DFT results

- Ba2Ag5Al5 in Cmmm: r²SCAN, from the Fermi surface mean plasma frequency 4.25 eV
- Ag13 Ga5 in Pm, no. 6: r²SCAN+rVV10 shear modulus 36 GPa, Young's modulus 97 GPa
- O1 Sc3 Zn1 in Cmcm, no. 63: r2SCAN bulk modulus 102 GPa
- As2 Ba1 P1 in C2/m, no. 12, (2 0 1)-oriented surface: r2SCAN work function 3.92 eV
- Mg1 Se1 Te1 Zn1 in R3m, no. 160: the study of doping limits (r²SCAN+rVV10, against HSE06's band edges) n-type doping limit below the conduction-band bottom 0.28 eV, p-type doping limit above the valence-band top -0.37 eV
- As16 Cd1 Sn8 Zn7 in I-4, no. 82, (1 1 4)-oriented surface: r2SCAN surface energy 0.69 J/m²
- Ba3 Co10 O17 in R-3m, no. 166: r²SCAN+rVV10 volume 10.9 Å³ per atom [measured: volume 11.20 Å³/atom (296 K, diffraction)]
- Dy2TeS2 in Pnma: r2SCAN formation energy -2.10 eV per atom
- Cu3 Se1 Te3 V1 in R3m, no. 160, Cu-site Ni (Ni_{Cu}): the study of a defect (r²SCAN, along one configuration coordinate) room-temperature width of the acceptor's emission band 0.13 eV
- Cu1 O2 Ti4 in Cmcm, no. 63, neutral vacant O site (VO): r2SCAN change of the net moment by a vacancy 0.00 μB
- Co2TaGa in Fm-3m: r2SCAN net magnetic moment 0.50 μB per atom
- γ′-Ni3Al in Pm-3m, (111) surface: RPBE adsorption energy of O by RPBE 0.00 eV, adsorption energy of CO by RPBE -1.82 eV, adsorption energy of O less that of CO by RPBE 1.82 eV
- BeCdGe2P4 in I-4, face: (1 1 0): a search for surface states (r²SCAN) calculated part of the gap that surface states fill 0.57 eV, calculated reach of filled surface states into the gap 0.05 eV, calculated reach of empty surface states into the gap 0.52 eV
- Al2 Hf3 in P4/mbm, no. 127: r2SCAN elongation of the equilibrium shape 1, flatness of the equilibrium shape 1.03, share of the equilibrium shape on its main form of face 29 %, mean surface energy of the equilibrium shape 2.00 J/m², formation energy of a 5 nm particle -0.064 eV per atom, sphericity of the equilibrium shape 0.96
- AgMg2GaTe4 in I-42m: G₀W₀@r²SCAN, before the exciton calculated band gap by G0W0, before the exciton 2.57 eV
- Al35 As18 P18 V1 in Pm, no. 6: r²SCANh (remark: the magnetic order is undecided) net magnetic moment 0.03 μB per atom